Calculated properties

| crystal | space group | case | method | remark | result | lab value |
|---|---|---|---|---|---|---|
| Ni4Pt4CoFe3 | Pmm2, #25 | - | PET-OMat-S (machine-learned potential) | - | ΔHf -0.16 eV per atom | - |
| SnFeMn | P63/mmc, #194 | - | PBEsol | - | DOS near EF (about ±0.2 eV) 1.173 states/eV per atom; spin polarization near the Fermi level -43.46 %; maximum site-projected spin moment 2.587 Bohr magnetons | - |
| TiNb | Pm-3m, #221 | - | PBE | - | V/N 17.6 Å³/atom | - |
| anatase TiO2 | I41/amd | +2.4% uniaxial strain along [001], other dimensions held | PET-MAD-S 1.6 (machine-learned potential) | without LO-TO splitting | highest-frequency Γ mode without LO–TO splitting 598 cm⁻¹ | unstrained TiO2 (anatase, I41/amd): highest zone-centre phonon 639 cm⁻¹ (powder, Raman) |
| ZnCdSeTe | P3m1, #156 | - | LAK | - | theoretical smallest valence-to-conduction band gap at the same k-point 1.402 eV | - |
| Al5BN3P3 | Cm | at 3 GPa | PET-OMat-S (machine-learned potential) | - | V/N 13.8 Å³/atom | - |
| Cr2NiS2O10 | P-1, #2 | - | PBE+U | - | magnetization M 0.27 μB/atom | - |
| GaYP2 | P3m1, #156 | - | r2SCAN+rVV10 | - | theoretical smallest valence-to-conduction band gap at the same k-point 1.423 eV | - |
| CdZnGe | P-6m2 | at 8 GPa | PBE | - | DOS near EF (about ±0.2 eV) 0.376 states/eV per atom | - |
| Al6Pt2NiRu3 | Cmmm, #65 | - | PBEsol | - | ΔHf -0.84 eV per atom | - |
| M-yttrium orthotantalate | C2/c, #15 | - | r²SCAN | - | theoretical smallest valence-to-conduction band gap at the same k-point 4.761 eV | optical gap 5.0 eV (single crystal, absorption edge from Tauc plots of polarized transmittance) |
| SnGe2Si3N8 | Pm | at 10 GPa | r²SCAN | - | largest Si–ligand distance in the first coordination shell 1.780 angstrom; relative change in volume ΔV/V0 -5.661 % | - |
| MoSSe | - | 2D form | PBEsol | - | hole conductivity effective mass (directional harmonic mean) 0.653 m_0 | - |
| GaAlP2 | P3m1 | -1% uniaxial strain along [1-100] | r²SCAN | - | elastic strain energy 0.921 meV/atom; σ_uniaxial (tensile > 0) -1.440 GPa | - |
| MnCu2SiO5 | P4/nmm | - | PBE+U | - | maximum site-projected spin moment 4.330 Bohr magnetons | - |
| CuCoTi2 | P4/mmm, #123 | uniaxial strain ∥ [100]: +2% | PBEsol | - | cell parameter along the c axis 2.892 angstrom; crystallographic density Dx 6.792 g cm⁻³; average nearest-neighbor distance 2.573 angstrom; minimum first-shell distance around Ti 2.573 angstrom; largest Ti–ligand distance in the first coordination shell 2.605 angstrom; mean strain normal to the load axis -0.737 % | - |
| W5ZrN6 | P-31m, #162 | - | PBEsol | - | theoretical band gap 0.00 eV | - |
| Pb6C5 | C2/m, #12 | - | PBEsol | - | V/N 17.6 Å³/atom | - |
| Ti3Hf2SiCN3 | Imm2, #44 | under 4.5 GPa | PBEsol | - | DOS near EF (about ±0.2 eV) 0.398 states/eV per atom | - |
| Al2NbTi | Cmmm, #65 | - | MACE-MPA-0 (machine-learned potential) | - | K0 153 GPa | - |
| ZnCd2S2Se | P3m1, #156 | - | PBE0@PBE | - | theoretical band gap 2.19 eV | - |
| Al2LuScO6 | Pmma, #51 | under 2 GPa | PBE | - | V/N 9.8 Å³/atom | - |
| Bi2Y2PCl | P3m1, #156 | - | r2SCAN+D3(BJ) | - | unit cell dimension a 3.917 angstrom; cell parameter along the c axis 26.12 angstrom; crystallographic density Dx 6.335 g cm⁻³; average nearest-neighbor distance 2.923 angstrom | - |
| silver(I) orthoborate (Ag3BO3) | R32, #155 | uniaxial strain ∥ [0001]: +1.2% | PBEsol | - | elastic strain energy 0.148 meV/atom; σ_uniaxial (tensile > 0) 0.506 GPa | - |